{"compound": "Sc5Y3Sr4O16", "space_group": "No. 6", "method": "HSE12s", "calculated VBM–CBM gap [eV]": 5.5}
{"compound": "Cd2MgSe3", "space_group": "No. 164", "method": "DFT-HSE06", "calculated VBM–CBM gap [eV]": 1.0}
{"compound": "TaVO4", "space_group": "No. 22", "method": "DFT-HSE06", "remark": "not the ground state; doubtful", "calculated VBM–CBM gap [eV]": 1.6}
{"compound": "SnZrBa2O6", "space_group": "No. 225", "system": "at 1.5 gigapascals", "method": "DFT-PBEsol", "calculated VBM–CBM gap [eV]": 4.3, "expt.": "BaZr0.5Sn0.5O3 (alloy, Pm-3m) at ambient pressure: band gap 4.2 eV (UV-vis diffuse reflectance at room temperature)"}
{"compound": "AuPdSrSi2", "space_group": "No. 119", "system": "[110] axis strained uniaxially by -1.2%", "method": "LDA (VWN)", "calculated VBM–CBM gap [eV]": 0.0}
{"compound": "TiSi3C4", "space_group": "No. 38", "system": "(001)-plane biaxial strain: +1%", "method": "mBEEF", "calculated VBM–CBM gap [eV]": 1.8}
{"compound": "ScMg4Sr", "space_group": "No. 216", "system": "[110] axis strained uniaxially by +1.6%", "method": "AM05", "calculated VBM–CBM gap [eV]": 0.0}
{"compound": "KNi2Se2", "space_group": "I4/mmm", "system": "at 4 GPa", "method": "PBEsol+DMFT", "calculated VBM–CBM gap [eV]": 0.0, "expt.": "KNi2Se2 (I4/mmm) at ambient pressure: band gap 0 eV (a metal, no gap)"}
{"compound": "CaMg3", "space_group": "No. 221", "method": "HSEsol", "calculated VBM–CBM gap [eV]": 0.0}
{"compound": "Ga3Mg", "space_group": "No. 221", "method": "MN12-SX", "calculated VBM–CBM gap [eV]": 0.0}
{"compound": "AlLuCdSe3Te", "space_group": "No. 1", "method": "DFT-r2SCAN", "calculated VBM–CBM gap [eV]": 2.0}
{"compound": "Ni2La", "space_group": "No. 227", "system": "at the lattice parameters of LaRh2", "method": "DFT-HSE06", "calculated VBM–CBM gap [eV]": 0.0, "expt.": "unstrained Ni2La (phase not stated): band gap 0 eV (a metal, no gap)"}
{"compound": "AlGaHfTi", "space_group": "No. 47", "method": "WC", "calculated VBM–CBM gap [eV]": 0.0}
{"compound": "Si5C", "space_group": "No. 187", "system": "-3% strain along the [1-100] axis, no transverse cell relaxation", "method": "MVS", "calculated VBM–CBM gap [eV]": 0.0}
{"compound": "Ga7P3As3Sb", "space_group": "No. 160", "system": "+2.4% strain along the [0001] axis, no transverse cell relaxation", "method": "r2SCANh", "calculated VBM–CBM gap [eV]": 0.5}
{"compound": "ZnNa2KH5", "space_group": "No. 71", "system": "(001)-plane biaxial strain: -1%", "method": "B3PW91", "calculated VBM–CBM gap [eV]": 2.3}
{"compound": "CdGeIn4O8", "space_group": "R3m", "method": "DFT-HSE06", "calculated VBM–CBM gap [eV]": 1.0}
{"compound": "SnCa2GeS4", "space_group": "No. 10", "system": "at the lattice parameters of Ca2SnGeSe4", "method": "DFT (LDA)", "calculated VBM–CBM gap [eV]": 1.2}
{"compound": "4H-silicon carbide", "method": "DFT-HSE06", "calculated VBM–CBM gap [eV]": 3.2, "expt.": "band gap 3.3 eV (4H, approximate)"}
{"compound": "Sr2OI2", "space_group": "No. 72", "method": "DFT-HSE06", "calculated VBM–CBM gap [eV]": 4.4}
{"compound": "AlNi2Si", "space_group": "No. 225", "method": "DFT-HSE06", "calculated VBM–CBM gap [eV]": 0.0}
{"compound": "AlGa2ScN4", "space_group": "No. 25", "system": "[100] axis strained uniaxially by +3%", "method": "HSE12s", "calculated VBM–CBM gap [eV]": 3.8}
{"compound": "Na6S2Se", "space_group": "No. 139", "method": "PBEsol+D3", "calculated VBM–CBM gap [eV]": 2.2}
{"compound": "CaAl2S4", "space_group": "I422", "method": "DFT-HSE06", "calculated VBM–CBM gap [eV]": 4.6, "expt.": "CaAl2S4 (Fddd): band gap 4.63 eV (single crystal, 300 K, optical energy gap)"}